Computed values

When CdSr2Ge2OS6 (P-421m) is calculated with LAK, the lattice constant a is 9.749 Å and the lattice constant c is 6.298 Å. Experiment gives it a = 9.573 Å (tetragonal).
We ran PET-MAD (a learned potential that was trained on r2SCAN), at its own relaxed structure and not DFT's on alpha-BeH2 (Ibam) and found that its volume is 7.8 Å³/atom. Measurements on it find a volume of 8.09 Å³/atom (diffraction).
We ran r2SCAN+rVV10 on A15 triniobium germanide (Pm-3n) and found that its magnetic moment is 0.12 μB/atom.
We ran HSE06 with spin-orbit coupling on titanium trisulphide (P21/m) (geometry: r2SCAN-rVV10) and found that its theoretical least direct gap is 1.10 eV. When TiS3 (P21/m) is measured, the band gap is 0.9 eV (77 K, photocurrent spectroscopy).
When C14 Mn2Hf (P63/mmc) is calculated with LAK (remark: in its own antiferromagnetic order), the magnetic moment is 0.00 μB/atom.
We ran RPA on monoclinic potassium chlorate(V) (r2SCAN-optimized structure) and found that its formation energy is -0.74 eV/atom. As measured, KClO3 (P21/m) has a formation enthalpy of -397.7 kJ/mol (298.15 K, National Bureau of Standards evaluation of thermochemical measurements).
When rock-salt CaSe (Fm-3m) is calculated with revPBE+D3, the bulk modulus is 53 GPa. In experiments on it, the bulk modulus is 52 GPa (298 K, isothermal).
We ran revPBE on spinel ferrous chromite and found that its bulk modulus is 167 GPa. As measured, it has a bulk modulus of 197 GPa (chromite).